{"formula": "Pd2GeS6", "sg": "C2/m", "xc": "r2SCAN+D3(BJ)", "volume [Å³ per atom]": 19.3}
{"formula": "H8Zn3P2O12", "sg": "P2_1/c", "xc": "r2SCAN+rVV10", "volume [Å³ per atom]": 8.5, "experiment": "H8Zn3P2O12 (Pnma): volume 9.72 Å³/atom (diffraction)"}
{"formula": "ordered SnS0.25Se0.75", "sg": "C2/m", "xc": "DFT (PBEsol)", "volume [Å³ per atom]": 25.6}
{"formula": "CrAl", "sg": "Fd-3m", "case": "+1.5% biaxial strain in the (110) plane", "xc": "DFT (LDA)", "volume [Å³ per atom]": 12.3}
{"formula": "Ti2Sn2S5Se3", "sg": "P3m1", "case": "at 2 GPa", "xc": "r2SCAN+D3(BJ)", "volume [Å³ per atom]": 21.1}
{"formula": "NiCdF6", "sg": "R-3", "case": "+2% uniaxial strain along [0001]", "xc": "DFT (r2SCAN)", "volume [Å³ per atom]": 12.2}
{"formula": "YSn2", "sg": "Cmcm", "xc": "DFT (PBEsol)", "volume [Å³ per atom]": 25.3}
{"formula": "RbCuCoTe2", "sg": "I-4m2", "xc": "MACE-MPA-0 (machine-learned potential)", "volume [Å³ per atom]": 27.7}
{"formula": "UFe2Ge2", "sg": "I4/mmm", "xc": "DFT (PBEsol)", "volume [Å³ per atom]": 15.0}
{"formula": "Ti2CN", "sg": "P-3m1", "case": "P-3m1 order with 33% unlike pairs", "xc": "PET-OMat-S (machine-learned potential)", "volume [Å³ per atom]": 9.9}
{"formula": "WAu3", "sg": "Pmmn", "xc": "hybrid DFT (HSE06)", "volume [Å³ per atom]": 16.8}
{"formula": "Ga2Al5Sb7", "sg": "R3m", "case": "+2% biaxial strain in the (0001) plane", "xc": "DFT (PBEsol)", "volume [Å³ per atom]": 30.0}
{"formula": "Au6Al", "sg": "R-3", "case": "at 5 GPa", "xc": "DFT (PBEsol)", "volume [Å³ per atom]": 16.6}
{"formula": "CrPt6Au", "sg": "P4/mmm", "case": "spins alternating (100) planes", "xc": "DFT (PBEsol)", "volume [Å³ per atom]": 14.9}
{"formula": "CCl3F3Si", "sg": "C2/m", "xc": "SevenNet-l3i5+D3(BJ) (machine-learned potential)", "volume [Å³ per atom]": 21.5, "experiment": "volume 21.24 Å³/atom (diffraction)"}
{"formula": "Ti4CrC2N3", "sg": "I4mm", "xc": "MACE-MPA-0 (machine-learned potential)", "remark": "not the ground state", "volume [Å³ per atom]": 9.5}